DFT results

* ordered In0.8Al0.2As in Cm, As_In^0 (site 3 of 4), 30-atom cell, chemical potentials of the pure elements: PBEsol (remark: doubtful: it includes the strain energy of another functional's geometry) formation energy 1.64 eV
* Cd3SeTe2 in Imm2: SevenNet-l3i5 (machine-learned potential) volume 34.2 Å³ per atom
* PdTe2 (palladium ditelluride) in Pa-3: PET-OMAD-S (machine-learned potential) volume 23.8 Å³ per atom [experimental value: PdTe2 (P-3m1): volume = 23.90 Å³/atom (113 K, diffraction)]
* SnCuO2 in P4mm, sheet, 2 layers: PBE+D3(BJ) cleavage energy 0.39 J/m²
* Cd6SeSTe4 in Cm: PET-OMat-S (machine-learned potential) transverse speed of sound in a polycrystal 1.614 km/s, elastic Debye temperature 167.5 K
* ordered In0.6Ga0.4As0.2Sb0.8 in R3m, (11-20) face, 9.0 Å thick film: PBE ionization potential 4.64 eV
* Co4TiSc in F-43m, Hf_Ti, 1 of 4 replaced: PBE density of states within about 0.4 eV of the Fermi level 1.296 states/eV per atom, spin polarisation near the Fermi level -35.38 %, net spin moment of the cell 11.03 μB, largest spin moment on one atom 0.901 μB
* B1 aluminum nitride, (0 0 1) face, 16.2 Å thick film: HSE06+D3(BJ) theoretical band gap 4.32 eV [experimental value: bulk AlN (phase not stated): band gap = 6.2 eV (extrapolated to 0 K, Varshni fit)]